Calculated properties

Crystal & Space group & observed & Theory & Average volume per atom [Å³/atom] \\
\hline
LiGdO2 & Pnma & - & SevenNet-0 (machine-learned potential) & 13.2 \\
CuIrRu$_{8}$Ni$_{6}$ & C2/m & - & r2SCAN+rVV10 & 12.4 \\
ordered In$_{0.6}$Ga$_{0.4}$As$_{0.4}$Sb$_{0.6}$ & I-4m2 & - & r2SCAN+rVV10 & 29.5 \\
CsInBiH & P3m1 & - & HSE06 hybrid DFT & 33.8 \\
ordered Sn$_{0.25}$Ge$_{0.75}$Se$_{2}$ & C2 & - & r2SCAN meta-GGA & 29.3 \\
NiLi6 & C2/m & - & DFT (PBEsol) & 15.7 \\
La$_{2}$GeI$_{2}$ & C2/m & La2GeI2 (P-3m1): volume = 37.29 Å³/atom (diffraction) & r2SCAN+D3(BJ) & 37.5 \\
Fr2MgS2 & Ibam & - & PET-MAD-S 1.6 (machine-learned potential) & 34.6 \\
KNi$_{2}$Se$_{2}$ & I4/mmm & volume = 20.49 Å³/atom (300 K, diffraction) & SevenNet-0 (machine-learned potential) & 20.9 \\
ordered Ba$_{0.5}$Sr$_{0.5}$Bi$_{2}$O$_{4}$ & Cm & - & MACE-MPA-0+D3(BJ) (machine-learned potential) & 19.1 \\
CoNi$_{2}$Al$_{4}$ & C2/m & - & DFT (PBEsol) & 12.2 \\
Ti$_{4}$Co$_{3}$IrAs$_{4}$ & P-43m & - & r2SCAN meta-GGA & 15.1 \\
Li2Sr2AsP & Pmc21 & - & r2SCAN meta-GGA & 22.5 \\
ZrSc$_{2}$Ir$_{6}$Co$_{3}$ & C2/m & - & r2SCAN+rVV10 & 14.6 \\
ordered SrPb$_{2}$Te$_{1.5}$Se$_{1.5}$ & C2/m & - & HISS & 32.7 \\
Cs$_{2}$Ag$_{2}$CrTe$_{4}$ & C2/m & - & DFT (PBEsol) & 30.9 \\